Calculations on rhombohedral Al7As4Sb3 (R3, No. 146) (+1.6% uniaxial strain along [0001]) with PBEsol yield a volume of 25.7 Å³/atom. Calculations on WIr8 (I4/mmm) with r2SCAN yield a volume of 14.3 Å³/atom. As measured, unstrained Zr0.5Ti0.5Se2 (P2/m) has a volume of 23.13 Å³/atom (diffraction). With HSE06+D3(BJ), we obtain for monoclinic ordered Zr0.5Ti0.5Se2 (P2/m, No. 10) (-3% uniaxial strain along [010]) a volume of 21.6 Å³/atom. With PBEsol, we obtain for monoclinic YHfTi2N4 (P2/m, No. 10) a volume of 10.9 Å³/atom. Calculations on hexagonal V3In (P63/mmc, No. 194) with r2SCAN yield a volume of 15.5 Å³/atom. Calculations on trigonal Li2CeN2 (P-3m1, No. 164) with PBEsol yield a volume of 11.8 Å³/atom. Calculations on Sn4Cd3PbSe2Te6 (Pm) with PBEsol yield a volume of 28.6 Å³/atom. Calculations on monoclinic InGaAlSb3 (Cm, No. 8) (+3% uniaxial strain along [001]) with r2SCAN yield a volume of 31.4 Å³/atom. Calculations on cubic Ag3AsSe4 (P-43m, No. 215) with HSE06 yield a volume of 26.5 Å³/atom. With MACE-MPA-0 (machine-learned potential), we obtain for tetragonal Pb2ZnGe2O7 (P-421m, No. 113) a volume of 15.9 Å³/atom. Calculations on orthorhombic Mo2RhPt (Cmmm, No. 65) with LAK yield a volume of 15.4 Å³/atom. With r2SCAN, we obtain for monoclinic ordered CdSnP0.5Sb1.5 (C2, No. 5) (-1.2% biaxial strain in the (001) plane) a volume of 31.9 Å³/atom. Calculations on MoNi9As2 (P4/mmm) with r2SCAN yield a volume of 11.4 Å³/atom. In experiments on unstrained Ca3GeO (Pm-3m), the volume is 21.14 Å³/atom (diffraction). Calculations on orthorhombic Ca3GeO (Imma, No. 74) (+0.75% uniaxial strain along [010]) with MACE-MPA-0 (machine-learned potential) yield a volume of 21.8 Å³/atom. Calculations on cubic TaCoCu4 (F-43m, No. 216) with MACE-MPA-0 (machine-learned potential) yield a volume of 12.3 Å³/atom. With r2SCAN, we obtain for cubic MoCr4Al (F-43m, No. 216) a volume of 12.7 Å³/atom.